SrGaAl<sub>2</sub>Si in P-3m1, No. 164, -1% uniaxial strain along [1-100] | r²SCAN | D(E) averaged from about 0.2 eV below to about 0.2 eV above E<sub>F</sub> 0.282 states/eV per atom | strain energy per atom 0.351 meV per atom | uniaxial tensile stress (negative in compression) -0.555 GPa
ZnIn<sub>2</sub>SiO<sub>6</sub> in P-6m2, No. 187 | HSEsol | calculated VBM–CBM gap 0.53 eV
zinc-blende BeS in F-43m | r²SCAN (remark: doubtful: it includes the strain energy of another functional's geometry) | formation energy from the elements -1.24 eV atom⁻¹ [measured: formation enthalpy -55.8 kcal/mol, or -1.21 eV/atom (298 K)]
RuCo3 in R-3m | PET-OMat-S (machine-learned potential) | formation energy from the elements 0.14 eV atom⁻¹
HgZn3S4 in P3m1, +1.5% biaxial strain in the (0001) plane, other dimensions held | PET-OMat-S (machine-learned potential) | strain energy per atom 4.043 meV per atom | mean in-plane stress σ<sub>∥</sub> (positive = tensile) 1.944 GPa
ordered Ge<sub>0.125</sub>Si<sub>0.875</sub> in Amm2, No. 38, +0.5% uniaxial strain along [001] | GGA-PBEsol | frequency of the lowest Γ-point optical mode (negative values denote imaginary frequencies) 82.81 cm⁻¹
SnZr<sub>2</sub>GeO<sub>8</sub> in Pmm2, No. 25 | HSE06@PBE | calculated minimum direct band gap 2.282 eV
TaTiSi<sub>2</sub> in Pmmm, No. 47 | GGA-PBEsol | frequency of the lowest Γ-point optical mode (negative values denote imaginary frequencies) -50.99 cm⁻¹
Sn<sub>4</sub>ZnSe<sub>5</sub> in I4/mmm, No. 139 | GGA-PBEsol | calculated density 6.172 g cm⁻³ | average nearest-neighbor distance 2.731 angstrom | cell parameter a 4.169 angstrom | length of lattice vector c 28.95 angstrom | average nearest-neighbor distance at the 6-coordinate Se site 2.932 angstrom
GaAl<sub>4</sub>PAs<sub>4</sub> in R3m, No. 160 | BLYP | effective mass of electrons 0.11 m_0
SiO2 in Pccn | GGA-PBEsol | cell volume per atom 14.0 Å³/atom [measured: SiO2 (P3121): volume 12.56 Å³/atom (diffraction)]
ZrSeTe in P-6m2, No. 187, +2% uniaxial strain along [11-20] | PBE+D3(BJ) | cell volume per atom 26.8 Å³/atom
Cd<sub>4</sub>SSe<sub>2</sub>Te in P3m1, No. 156, +1% biaxial strain in the (0001) plane, other dimensions held | GGA-PBE | strain energy per atom 1.572 meV per atom | mean in-plane stress σ<sub>∥</sub> (positive = tensile) 0.955 GPa
MgHg3ZnTe5 in Imm2 | r²SCAN | calculated VBM–CBM gap 0.51 eV
HfZrTa<sub>2</sub>Si<sub>4</sub> in Pmm2, No. 25 | GGA-PBEsol | formation energy from the elements -0.45 eV atom⁻¹
Nb<sub>3</sub>Sn in Pm-3m, No. 221 | r²SCAN | calculated density 8.827 g cm⁻³ | average nearest-neighbor distance 2.979 angstrom | cell parameter a 4.213 angstrom | average nearest-neighbor distance at the 12-coordinate Sn site 2.979 angstrom [measured: Nb3Sn (Cr3Si type, Pm-3n): density 8.92 g/cm³ (from X-ray cell, X-ray density)]
BaCl<sub>2</sub> in Pnma, No. 62, on the lattice of BaBr2 | GGA-PBEsol | effective mass of electrons 0.39 m_0
PbTa4C4Sn in P3m1 | MACE-MPA-0 (machine-learned potential) | formation energy from the elements 0.15 eV atom⁻¹
InAs, +2% biaxial strain in the (001) plane | revPBE | calculated VBM–CBM gap 0.00 eV [measured: unstrained InAs (zinc blende, F-43m): band gap 0.42 eV]
ordered Ta<sub>0.25</sub>Nb<sub>0.75</sub>Co<sub>3</sub> in Pmm2, No. 25 | GGA-PBEsol | formation energy from the elements -0.24 eV atom⁻¹
Li2PtOsO6 in R-3, -2% biaxial strain in the (0001) plane | revTPSS | D(E) averaged from about 0.2 eV below to about 0.2 eV above E<sub>F</sub> 0.414 states/eV per atom
ordered In<sub>0.5</sub>Al<sub>0.5</sub>P in P-4m2, No. 115, +2% biaxial strain in the (001) plane, other dimensions held | GGA-PBEsol | strain energy per atom 9.332 meV per atom | mean in-plane stress σ<sub>∥</sub> (positive = tensile) 3.153 GPa
double perovskite Cs<sub>2</sub>LiLuCl<sub>6</sub>, at 1.5 GPa | HSE03 | calculated minimum direct band gap 6.397 eV
PbSnSSe in R3m, No. 160 | HSE06@PBE | calculated VBM–CBM gap 0.16 eV